Calculated properties

LDA gives SrIr3Ga2 (space group P6/mmm) (remark: doubtful) a mean density of states in a window of roughly ±0.2 eV centred on E_F of 0.509 states/eV per atom. evGW0@r2SCAN predicts that Ba6 Hf1 O8 (space group #225) has a calculated band gap of 3.94 eV. r2SCAN gives O6 Sc1 Ta1 Zr1 (space group #102) (-2.4% biaxial strain in the (001) plane) a calculated minimum direct band gap of 3.948 eV. r2SCAN gives Na2LiTaS4 (space group P-42m) (-2% uniaxial strain along [100]) a frequency of the lowest Γ-point optical mode (negative values denote imaginary frequencies) of 37.99 cm⁻¹. r2SCAN+rVV10 predicts that face-centered cubic Pt has a cell volume per atom of 15.2 Å³/atom. As measured, it has a volume of 15.09 Å³/atom (diffraction). WC predicts that W3Fe5 (space group P4/mmm) has a mean density of states in a window of roughly ±0.2 eV centred on E_F of 0.782 states/eV per atom, a spin polarisation in the vicinity of the Fermi level of 7.02 % and a maximum local spin moment of 2.023 μ_B. DD-RSH-CAM gives Cs1 Na2 Rb1 Se2 (space group #99) a calculated band gap of 3.90 eV. SevenNet-l3i5 (machine-learned potential) predicts that CuRh3Al4 (space group Pmmm) has a frequency of the lowest Γ-point optical mode (negative values denote imaginary frequencies) of 52.37 cm⁻¹. HSE06+D3(BJ) predicts that S1 Sb2 Se1 Te1 (space group #11) has a calculated minimum direct band gap of 0.389 eV. revTPSS predicts that zincblende AlAs (space group #216) has a cell volume per atom of 23.0 Å³/atom. In the lab, AlAs (F-43m) shows a volume of 22.67 Å³/atom (diffraction). MACE-MPA-0 (machine-learned potential) gives Bi1 P1 Sc2 (space group #194) (at 2 GPa) (remark: without LO-TO splitting) a highest phonon wavenumber at q = 0 (without LO–TO splitting) of 333 cm⁻¹. rVV10 gives S2 Se4 W2 Zr1 (space group #5) a calculated band gap of 0.00 eV. PBEsol predicts that In5PBi2Sb2 (space group C2/m) has a mean density of states in a window of roughly ±0.2 eV centred on E_F of 0.424 states/eV per atom. GFN1-xTB (tight binding) predicts that Al2 As3 Ga1 (space group #156) (+2.4% biaxial strain in the (11-20) plane, other dimensions held) has an E(ε) − E(0) of 11.14 meV atom⁻¹ and a mean biaxial stress (tension positive) of 3.087 GPa. HISS gives Hf2 Rh1 Zn1 (space group #123) a mean density of states in a window of roughly ±0.2 eV centred on E_F of 0.423 states/eV per atom and a mean Fermi speed of 5.529 10⁵ m/s. HSE06 predicts that Ni1 Rh2 Zr1 (space group #123) has an incompressibility of 218 GPa.